| crystal | space group | method | result | observed |
|---|---|---|---|---|
| Ba2Pd12In5 | R-3m | r2SCAN | heat of formation -0.5 eV per atom | - |
| magnesium metasilicate (MgSiO3) | Pnma, no. 62 | PBE | ρ_calc 3.97 g/cm3; cohesive energy 5.67 eV per atom | density = 4.11 g/cm³ (orthorhombic perovskite, synthesized at high pressure) |
| Li2HgPd2O4 | C2/m | PBE | heat of formation -0.9 eV per atom | - |
| Li4UZrN4 | C2/m | r2SCAN | ρ_calc 6.31 g/cm3; formation energy with respect to competing phases 25 meV atom⁻¹; cohesive energy 4.86 eV per atom; total DOS at the Fermi energy 0.20 per eV per atom | - |
| Fe3LiO5 | P2_1, no. 4 | PBE | largest local moment 3.18 Bohr magnetons; volume magnetization μ_0M 0.00 T; FM stabilisation energy against the most favourable competing order -618 meV per magnetic atom | - |
| A-type ytterbium(III) oxide | - | r²SCAN+D4 | heat of formation -3.5 eV per atom | Yb2O3 (Ia-3): formation enthalpy = -1814 kJ/mol, or -3.761 eV/atom (powder, 298 K, combustion calorimetry) |
| GeO6Sb2 | P312, no. 149 | HSE06 | computed minimum direct energy gap 3.25 eV | - |
| AgBr6NaRb2 | I4/m, no. 87 | r²SCAN+rVV10 | ρ_calc 4.06 g/cm3; formation energy with respect to competing phases 81 meV atom⁻¹; cohesive energy 2.69 eV per atom | - |